Calculated properties

Compound	Symmetry	System	measured	Method	Remark	Result
(51-1) PtIn surface	C2/m	-	-	r²SCAN	-	vacuum work function 4.6 eV
olivine-type NaGdGeO4	-	-	saturation moment per atom = 1.01 μB (polycrystal, in a saturating field, 0.4 K, saturation magnetisation in fields up to 7 T)	r²SCAN+rVV10	the magnetic order is undecided	net spin moment 0.0 Bohr magnetons per atom
ordered Zr0.75Ti0.25O2	I-42m	-	-	r²SCAN+rVV10	-	ρ_calc 5.66 g/cm3; energy relative to competing phases 18 meV per atom; E_coh 7.48 eV per atom
Rb24Pb7BiF48	P1	-	-	r²SCAN	-	ρ_calc 4.76 g/cm3; energy relative to competing phases 22 meV per atom; E_coh 3.75 eV per atom
(100) TaO surface	Pm-3m	-	-	r²SCAN	-	surface energy 1.8 J m⁻²
(100) cubic NbC surface	-	-	-	r²SCAN	on (100), O next to Nb, H to C	E_ads(dissociated H2O, adjacent fragments, r2SCAN) -0.35 eV
RaZrO3	Pm-3m	-	-	r²SCAN	-	volume per atom 15 Å³/atom
C5H7ON3S·3H2O	P-1	Sb on S's site	-	r²SCAN+rVV10, against HSE06's band edges	-	donor ionization energy 3.00 eV; acceptor ionization energy 2.84 eV; deepest defect level measured from the nearest band edge 1.36 eV; photon energy ħω_max at the maximum of the defect emission band 2.38 eV; classical energy barrier to non-radiative capture at the defect 3.10 eV
SrMo2O4(AsO4)2	P21/c	-	-	HSE06	-	volume per atom 14 Å³/atom
La5PdSe4	I4/mmm	neutral Se vacancy	-	r²SCAN+rVV10	-	change in net magnetic moment per vacancy 0.00 Bohr magnetons
Ca3MgO4	Cmmm	-	-	G0W0 from r²SCAN	-	computed smallest direct gap from G0W0 with spin-orbit coupling 6.76 eV; computed difference between the direct and fundamental band gaps (G0W0+SOC) 0.00 eV
normal spinel MgAl2O4	-	-	-	DD-RSH-CAM	-	computed bandgap difference (lowest direct − fundamental, DD-RSH-CAM) 0.00 eV
Ba3Te2O9	P63/mmc	As substitutional on O (As_O)	-	r²SCAN, against HSE06's band edges	-	photon energy ħω_max at the maximum of the defect emission band 1.70 eV; classical energy barrier to non-radiative capture at the defect 0.69 eV
Cd5ZnO6	C2/m	Li interstitial (Li_i)	-	the study of a defect (r²SCAN, against HSE06's band edges)	-	defect formation energy at mid-gap under the most favorable growth conditions 0.12 eV; interstitial formation energy at mid-gap (elemental reference) -1.65 eV
NaLiBi	Pmmn	(001) surface	-	r²SCAN+rVV10	-	vacuum work function 2.8 eV
TaPt12Sn3	P4/mmm	-	-	r²SCAN	-	ρ_calc 18.46 g/cm3; energy relative to competing phases 9 meV per atom; E_coh 5.82 eV per atom; N(E_F) 0.20 per eV per atom